Task: estimate the hybrid DFT (HSE06) result for Sr3In2(SeO3)6 [R-3c, No. 167].
Answer: calculated band-gap energy 5.33 eV

Q: What does r²SCAN+rVV10 give for TcSbO2F8 [P21/c, No. 14]?
A: The calculated band-gap energy is 3.72 eV.

Task: estimate the hybrid DFT (HSE06) result for ordered K0.5Li0.5PuS2 [Cmcm, No. 63].
Answer: calculated band-gap energy 1.14 eV

Q: What does hybrid DFT (HSE06) give for Cs2TlIrF6 [Fm-3m, No. 225]?
A: The calculated band-gap energy is 4.19 eV.

Experimentally, NbSe2 (P63/mmc) has a band gap of 0 eV (a metal, no gap).
Q: What does hybrid DFT (HSE06) give for 3R-niobium(IV) selenide?
A: The calculated band-gap energy is 0.00 eV.

Task: estimate the hybrid DFT (HSE06) result for SbPS [P1, No. 1].
Answer: calculated band-gap energy 1.59 eV

Task: estimate the r²SCAN+U result for potassium copper phosphate [Pbca, No. 61].
Answer: calculated band-gap energy 2.35 eV

Task: estimate the hybrid DFT (HSE06) result for BaNi(SeO3)2 [Pnma, No. 62].
Answer: calculated band-gap energy 5.12 eV

Q: What does hybrid DFT (HSE06) give for Mg2Al3VS8 [R-3m, No. 166]?
A: The calculated band-gap energy is 2.38 eV.

Q: What does DFT (r2SCAN) give for NaYB12 [Fm-3m, No. 225]?
A: The calculated band-gap energy is 0.00 eV.

Task: estimate the hybrid DFT (HSE06) result for NaNb2O4(AsO4) [P21/c, No. 14].
Answer: calculated band-gap energy 4.45 eV

Task: estimate the hybrid DFT (HSE06) result for InGaIrO6 [P-31c, No. 163].
Answer: calculated band-gap energy 1.64 eV

Q: What does hybrid DFT (HSE06) give for Pd7SnP2Te2 [I4/mmm, No. 139]?
A: The calculated band-gap energy is 0.00 eV.

Task: estimate the DFT (r2SCAN) result for Y12Cu6Al [Im-3, No. 204].
Answer: calculated band-gap energy 0.00 eV

Task: estimate the DFT (r2SCAN) result for PuCuPO [P4/nmm].
Answer: calculated band-gap energy 0.00 eV

Q: What does hybrid DFT (HSE06) give for Si7C [P-43m]?
A: The calculated band-gap energy is 0.21 eV.